DFT results

PBEsol run on V3B2 (P4/mbm), +1.6% biaxial strain in the (001) plane, other dimensions held finished: density of states within about 0.2 eV of the Fermi level = 0.405 states/eV per atom, energy relative to the unstrained cell = 9.764 meV/atom, mean in-plane stress, positive in tension = 10.01 GPa
HSE06 run on HgCo2RhSc4 (#166), +2.4% (0001) biaxial strain finished: density of states within about 0.2 eV of the Fermi level = 0.368 states/eV per atom, spin polarisation near the Fermi level = 5.04 %, largest spin moment on one atom = 1.840 μB
r2SCAN run on Lu2Ba3O6 (#139) finished: electron effective mass = 1.15 electron masses
HLE17 run on C4H4S2 (P21) finished: computed smallest direct gap = 2.162 eV
LDA run on Hg2Zn2STe3 (Pmmm), on the lattice of Hg2Sn2STe3 finished: density of states within about 0.2 eV of the Fermi level = 0.418 states/eV per atom
PBEsol run on CoFe6 (#166), at 4.5 GPa finished: magnetic moment = 2.2 μB per atom
PET-OMat-S (machine-learned potential) run on Zn2Au2Pb3P4 (#164) finished: formation energy = -0.1 eV per atom
PBEsol run on rosiaite-type NiSb2O6 (P-31m), at 4.5 GPa finished: largest spin moment on one atom = 1.590 μB; vs experiment: NiSb2O6 (P42/mnm) at ambient pressure: ordered moment = 1.6 μB (for Ni, 1.5 K, neutron powder diffraction)